When Sc2ZrNbGe2 [P-4m2] is calculated with HSE, the volume is 20 Å³/atom.
We ran r2SCAN+rVV10+SOC on rhombohedral MgSc₂Te₄ [#166] and found that its volume is 29 Å³/atom.
We ran TPSS on tetragonal Ag₂RhCu [#99] and found that its volume is 15 Å³/atom.
We ran rVV10 on Po3Se4S2 [P1] and found that its volume is 29 Å³/atom.
When tetragonal NaAlSnTe₄ [#82] is calculated with LDA, the volume is 34 Å³/atom.
When monoclinic AgInGa₄Te₃SSe₄ [#8] is calculated with GGA-PBEsol, the volume is 27 Å³/atom.
We ran vdW-DF-cx on rhombohedral MgLaCuAu [#160] and found that its volume is 22 Å³/atom.
When tetragonal NbPdAl [#107] is calculated with r²SCAN, the volume is 15 Å³/atom.
When In2Ga3As3Bi2 [R3m] is calculated with GGA-PBEsol, the volume is 28 Å³/atom.
We ran rVV10 on WPtS3Se [Cm] and found that its volume is 20 Å³/atom.
When tetragonal Ga₂Se₂Te [#109] is calculated with B3PW91, the volume is 30 Å³/atom. Measurements on it find a volume of 28.26 Å³/atom (diffraction).
We ran HSE on rhombohedral Pb₃Si₅ [#160] and found that its volume is 27 Å³/atom.